Computed values

rhombohedral MnO$_{3}$Zr [R3c, #161], biaxial ε$_{∥}$ = -3%, (0001) plane by r2SCAN (remark: doubtful) -> harmonic mean of the directional hole effective masses 5.527 m0
cubic Cu$_{3}$IrN [Pm-3m, #221] by PBE -> electronic DOS in a window of about ±0.2 eV centered on the Fermi energy 0.801 states/eV per atom
TiSiO4 [P63mc] by r2SCAN -> electron effective mass m* 2.98 m0
monoclinic AlB$_{5}$N$_{6}$ [Cm, #8] by LDA -> unit cell dimension a 13.81 Å, lattice parameter b 2.615 Å, c-axis lattice parameter 4.301 Å, density 3.530 g/cm3, mean NN distance 1.567 Å, conventional-cell β 90.24 °
hexagonal BiFe$_{6}$Ga [P-6m2, #187], ferromagnetic by r2SCAN -> cell volume per atom 13.9 A^3/atom
cubic LaO$_{3}$Sc by HSE06 -> calculated bandgap 4.20 eV [experiment: LaO3Sc (Pnma): band gap 6.0 eV (onset of optical conductivity)]
trigonal Cd$_{2}$SSe [P3m1, #156], P3m1-ordered, unlike-pair fraction 17% by r2SCAN (remark: doubtful: it includes the strain energy of another functional's geometry) -> energy difference ΔE with respect to the P3m1 arrangement having 33% dissimilar-atom pairs -0.465 meV atom⁻¹
rhombohedral BiGa$_{2}$LaO$_{6}$ [R3, #146] by PBE -> E$_{form}$ -2.07 eV per atom
orthorhombic Na$_{2}$Se$_{2}$Zn [Ibam, #72] by LDA -> electron effective mass m* 0.17 m0
4H-silicon carbide by PBEsol (remark: doubtful: it includes the strain energy of another functional's geometry) -> E$_{form}$ -0.28 eV per atom [experiment: formation enthalpy -66.6 kJ/mol (4H)]
rhombohedral GST124 (GeSb$_{2}$Te$_{4}$) [R-3m, #166], biaxial ε$_{∥}$ = +1.5%, (10-10) plane by PBEsol -> relative change in the (10-10) interplanar spacing -1.801 %
rhombohedral S$_{3}$SnSr [R3m, #160] by PBE -> calculated bandgap 0.33 eV
hexagonal MoSeTe [P-6m2, #187], biaxial ε$_{∥}$ = +2%, (0001) plane by rev-vdW-DF2 (remark: without LO-TO splitting) -> ω$_{max}$(Γ) 322 cm⁻¹
cubic nickel (Ni) [Fm-3m, #225] by r2SCAN -> magnetic moment per atom 0.74 Bohr magnetons per atom [experiment: saturation moment per atom 0.6 μB (fcc)]
Ta6AlSiC4 [P-6m2] by PET-OMat-S (machine-learned potential) -> E$_{form}$ -0.59 eV per atom
hexagonal silica (SiO$_{2}$) [P6$_{2}$22, #180], ε_[0001] = +3%, uniaxial by r2SCAN (remark: doubtful) -> harmonic mean of the directional hole effective masses 2.189 m0
monoclinic Ge$_{2}$Si$_{2}$Ti$_{3}$V [Pm, #6], biaxial ε$_{∥}$ = +2.4%, (010) plane by LAK -> calculated bandgap 0.00 eV
hexagonal AgAlCo$_{2}$ [P-6m2, #187] by PBE -> unit cell dimension a 2.713 Å, c-axis lattice parameter 8.383 Å, density 7.854 g/cm3, mean NN distance 2.528 Å
rhombohedral C$_{2}$TaW [R-3m, #166], ε_[1-100] = +1.6%, uniaxial by PBE -> electronic DOS in a window of about ±0.2 eV centered on the Fermi energy 0.375 states/eV per atom, mean magnitude of the group velocity on the Fermi surface 7.339 10⁵ m/s, strain energy E$_{s}$ 4.050 meV atom⁻¹, applied uniaxial stress (σ > 0 for tension) 7.255 GPa
cubic MoSi [P2$_{1}$3, #198] by TPSS -> electronic DOS in a window of about ±0.2 eV centered on the Fermi energy 0.666 states/eV per atom
orthorhombic S$_{4}$SnZr [Imma, #74], at the lattice parameters of TiSnS$_{4}$ by r2SCAN -> calculated smallest direct gap 0.244 eV
hexagonal Ag$_{2}$Cd [P6$_{3}$/mmc, #194] by PBE -> electronic DOS in a window of about ±0.4 eV centered on the Fermi energy 0.318 states/eV per atom
rhombohedral CPbSiSn [R3m, #160] by rev-vdW-DF2 -> electronic DOS in a window of about ±0.2 eV centered on the Fermi energy 0.299 states/eV per atom
tantalum disulfide (TaS$_{2}$), 2D form, isotropic in-plane strain of +1.5% by PBEsol -> lowest optical phonon frequency at Γ (imaginary shown as negative) 219.7 cm⁻¹